formula & symmetry & case & functional & remark & top zone-centre optical mode [cm^-1] & observed \\
\hline
ordered Sn₀.₂Ge₀.₈Se₀.₆Te₀.₄ & R3m, #160 & - & PET-OMAD-S (machine-learned potential) & without LO-TO splitting & 189 & - \\
Mo₂Nb & P3̄m1, #164 & [11̄00]–[0001] shear strain: +1.5% & PET-OMat-S (machine-learned potential) & without LO-TO splitting & 232 & - \\
N₂NbZr & P6̄m2, #187 & +1% equibiaxial strain in (0001), other strain components zero & MACE-MPA-0 (machine-learned potential) & without LO-TO splitting & 613 & - \\
ordered Hf₀.₅Zr₀.₅Se₂ & P4̄m2, #115 & - & r2SCAN+D3(BJ)+SOC & without LO-TO splitting & 244 & - \\
2H-AsGa & - & uniaxially strained by -1.5% along [112̄0] & DFT-r2SCAN & without LO-TO splitting & 275 & AsGa (P63mc): highest zone-centre phonon 267 cm⁻¹ (nanostructure, Raman scattering at room temperature) \\
OZn & - & - & SevenNet-0 (machine-learned potential) & without LO-TO splitting & 515 & highest zone-centre phonon 552 cm⁻¹ (the silent B1 mode, at 10 K, by inelastic neutron scattering, on a single crystal) \\
C₅GeSi₅Sn & P3m1, #156 & - & MACE-MPA-0 (machine-learned potential) & without LO-TO splitting & 791 & - \\
PtTe₂ & P3̄m1, #164 & -1.5% equibiaxial strain in (101̄0) & MACE-MPA-0 (machine-learned potential) & without LO-TO splitting & 161 & - \\